Task: estimate the TPSSh result for tetragonal CdZn$_4$Se$_5$ (I$\bar{4}$m2, #119) (on the lattice of PbZn4Se5).
Answer: calculated smallest direct gap 1.575 eV
In the lab, Cd0.2Zn0.8Se (alloy, zincblende, F-43m) shows a band gap of 2.37 eV (film, 300 K, spectroscopic ellipsometry).

Task: estimate the r2SCAN result for orthorhombic Zr$_3$Nb$_3$Ir$_2$ (Pmm2, #25).
Answer: density of states within about 0.2 eV of the Fermi level 0.816 states/eV per atom, shear modulus (Hill average) 62.27 GPa, Young's modulus (Hill average) 168.0 GPa, Poisson's ratio (Hill average) 0.349, longitudinal speed of sound in a polycrystal 5.026 km/s and transverse speed of sound in a polycrystal 2.420 km/s

Task: estimate the HSE06 result for Ga4B3P7 (R3).
Answer: density 3.898 g/cm³, mean distance to the nearest neighbour 2.085 Å, lattice constant a 9.440 Å, lattice constant c 8.746 Å and mean distance from the P site to its first shell of neighbours 2.050 Å

Q: What does r2SCAN give for monoclinic CoNiGeSi (Pm, #6) (-1% biaxial strain in the (001) plane)?
A: The density of states within about 0.2 eV of the Fermi level is 0.323 states/eV per atom, the energy relative to the unstrained cell is 2.568 meV/atom and the mean in-plane stress, positive in tension is -3.241 GPa.

Q: What does MEAM (force field) give for MoPt4 (I4/m) (+2.4% biaxial strain in the (001) plane)?
A: The volume is 15.1 Å³ per atom.

Task: estimate the PBEsol result for FeCo3Pt (P21/m).
Answer: density of states within about 0.2 eV of the Fermi level 0.948 states/eV per atom, spin polarisation near the Fermi level -56.90 %, shear modulus (Hill average) 97.32 GPa, Young's modulus (Hill average) 255.5 GPa, largest spin moment on one atom 2.675 μB and Poisson's ratio (Hill average) 0.313

Q: What does MACE-MPA-0 (machine-learned potential) give for monoclinic Ga$_2$Te$_5$ (C2/m, #12) (remark: doubtful: it relaxed to a cell whose proportions differ from the given one's by over 8%)?
A: The volume is 32.1 Å³ per atom.

Q: What does SCAN+rVV10 give for rhombohedral SiSb$_3$ (R$\bar{3}$m, #166)?
A: The energy of formation is 0.23 eV per atom.

Q: What does HSE06 give for body-centered cubic Ta?
A: The density of states within about 0.2 eV of the Fermi level is 1.068 states/eV per atom and the mean Fermi velocity is 7.089 10⁵ m/s.

Task: estimate the PET-OMat-S (machine-learned potential) result for orthorhombic MgAl$_2$Se$_4$ (Ima2, #46) (Ima2 order).
Answer: energy of formation -0.94 eV per atom

Q: What does LDA give for Ag3P11 (Cm) (remark: doubtful)?
A: The mean electron mass is 0.30 electron masses.

Q: What does r2SCAN give for kesterite ZnCu2GeS4 (uniaxial strain ∥ [110]: -2%)?
A: The lattice constant c is 10.65 Å, the density is 4.446 g/cm³, the mean distance to the nearest neighbour is 2.266 Å, the shortest distance from Cu to its first shell of neighbours is 2.276 Å, the longest distance from Cu to its first shell of neighbours is 2.298 Å and the mean transverse strain is 0.592 %.
Experiment gives unstrained ZnCu2GeS4 (I-4) a = 5.342, c = 10.51 Å (X-ray diffraction). Experiment gives unstrained ZnCu2GeS4 (orthorhombic, Pmn21) a density of 4.37 g/cm³ (experimental density).

Task: estimate the PET-OMat-S (machine-learned potential) result for tetragonal NbRh$_6$Ga (P4/mmm, #123).
Answer: elastic constant C44 146.3 GPa, Poisson's ratio (Hill average) 0.308, longitudinal speed of sound in a polycrystal 5.645 km/s, transverse speed of sound in a polycrystal 2.975 km/s and elastic Debye temperature 406.0 K

Q: What does r2SCAN+rVV10 give for triclinic C$_8$H$_8$OSe$_2$ (P$\bar{1}$, #2) (at 0.5 GPa)?
A: The volume is 10.3 Å³ per atom.

Task: estimate the BEEF-vdW result for tetragonal Co$_3$Rh$_5$ (P4/mmm, #123).
Answer: density of states within about 0.2 eV of the Fermi level 1.525 states/eV per atom, spin polarisation near the Fermi level -0.07 % and largest spin moment on one atom 1.589 μB

Q: What does TASK give for tetragonal Ba$_2$Ag$_2$ZnO$_2$Te$_2$ (I4/mmm, #139)?
A: The mean electron mass is 0.18 electron masses.

Q: What does HSE06+D3(BJ) give for Sb (C2/m)?
A: The bulk modulus is 50 GPa.
Experiment gives Sb (R-3m) a bulk modulus of 38.3 GPa (298 K).

Task: estimate the PBEsol result for trigonal Sr$_3$TiAl$_2$O$_9$ (P$\bar{3}$m1, #164) (+3% uniaxial strain along [0001]).
Answer: volume 11.4 Å³ per atom

Q: What does PBEsol give for tetragonal Y$_2$Ni$_3$MnGe$_4$ (P$\bar{4}$m2, #115) (-2.4% biaxial strain in the (001) plane, other dimensions held) (remark: doubtful)?
A: The spin polarisation near the Fermi level is 4.64 % and the energy relative to the unstrained cell is 16.54 meV/atom.

Q: What does r2SCAN give for orthorhombic MgNb$_3$Ir$_2$NiIn$_2$ (Amm2, #38)?
A: The volume is 16.6 Å³ per atom.

Q: What does PBEsol+DMFT give for C4H12F2CuN20 (P4nc)?
A: The largest lasting moment of a d shell in the paramagnet is 0.771 μB and the largest instantaneous moment of a d shell is 0.897 μB.

Task: estimate the PBEsol result for cubic Lu$_3$PbC (Pm$\bar{3}$m, #221) (on the lattice of Lu3SnC).
Answer: bulk modulus 99 GPa

Task: estimate the HSE06 result for orthorhombic MgZnSe$_2$ (Pmm2, #25).
Answer: calculated band gap 2.88 eV

Q: What does MACE-MPA-0 (machine-learned potential) give for orthorhombic La$_2$CoIr$_3$B$_4$C$_2$ (C222, #21)?
A: The volume is 12.8 Å³ per atom.